{"compound": "La3Au3Sb4", "space_group": "I-43d", "system": "temperature: 900, bands: hse06, doping: 19", "method": "Boltzmann transport at a constant relaxation time (r2SCAN's bands fitted to HSE06's, with spin-orbit coupling)", "Seebeck coefficient with 10¹⁹ electrons per cm³ at 900 K from the bands alone [μV/K]": -393, "conductivity mass with 10¹⁹ electrons per cm³ at 900 K [mₑ]": 0.40, "complexity factor with 10¹⁹ electrons per cm³ at 900 K": 2.6, "peak power factor with electrons at 900 K for 10 fs [μW/(cm K²)]": 44.4, "peak power factor with electrons at 900 K for 10 fs along the best axis [μW/(cm K²)]": 44.4, "ratio of the best axis's peak power factor with electrons at 900 K to the worst axis's at that doping": 1.0}
{"compound": "Ti6Si2B", "space_group": "P-62m, no. 189", "method": "r2SCAN", "density [g/cm³]": 4.48, "energy above competing phases [meV/atom]": -21, "cohesive energy [eV/atom]": 5.53, "states at Fermi level [per eV per atom]": 0.51}
{"compound": "BaTbSb", "space_group": "I4/mmm, no. 139", "method": "r2SCAN", "bulk modulus [GPa]": 37}
{"compound": "iron germanium telluride (Fe3GeTe2)", "space_group": "P63/mmc, no. 194", "method": "r2SCAN", "remark": "the magnetic order is undecided", "magnetic moment [μB/atom]": 1.2, "expt.": "saturation moment per atom 0.7391 μB (2 K, vibrating-sample magnetometry)"}
{"compound": "β-chromic phosphate", "method": "r2SCAN+U", "calculated least direct gap [eV]": 2.92}
{"compound": "spinel cobalt manganite", "method": "r2SCAN", "volume [Å³/atom]": 11}
{"compound": "Li3VCl6", "space_group": "C2", "method": "r2SCAN", "remark": "the magnetic order is undecided", "largest atomic moment [μB]": 1.74, "magnetisation [T]": 0.12, "lead of parallel spins over the best other order [meV per magnetic atom]": 0.0}
{"compound": "Cd4Ga2O7", "space_group": "P63/mmc, no. 194", "method": "HSE06", "calculated band gap [eV]": 0.8}
{"compound": "Li2NiMn3O8", "space_group": "R-3m, no. 166", "method": "r2SCAN+U", "free path beyond which half of the heat is carried at 300 K by the Boltzmann equation in r2SCAN+U [nm]": 124.9, "share of the heat-carrying phonons' scattering that is by four-phonon collisions at 300 K by the Boltzmann equation in r2SCAN+U [%]": 3.0, "share of the lattice thermal conductivity in r2SCAN+U at 300 K that is left in grains of 50 nm [%]": 35.6}
{"compound": "chalcopyrite Ga2AsP", "method": "r2SCAN", "shear modulus [GPa]": 53, "Young's modulus [GPa]": 130}
{"compound": "ScHf5N5", "space_group": "C2/m, no. 12", "method": "anisotropic Eliashberg theory in r2SCAN", "superconducting temperature by anisotropic Eliashberg theory in r2SCAN [K]": 2.3}
{"compound": "CuCdAlTe3", "space_group": "C2221, no. 20", "system": "temperature: 300", "method": "r2SCAN", "lattice thermal conductivity in its best direction at 300 K by the Boltzmann equation in r2SCAN [W/(m K)]": 5.00, "mean lattice thermal conductivity with one isotope of each element at 300 K by the Boltzmann equation in r2SCAN [W/(m K)]": 4.51, "share of the heat-carrying phonons' scattering that is by four-phonon collisions at 300 K by the Boltzmann equation in r2SCAN [%]": 16.1, "free path beyond which half of the heat is carried at 300 K by the Boltzmann equation in r2SCAN [nm]": 128.2, "lattice thermal conductivity along a at 300 K by the Boltzmann equation in r2SCAN [W/(m K)]": 3.54, "lattice thermal conductivity along b at 300 K by the Boltzmann equation in r2SCAN [W/(m K)]": 4.80}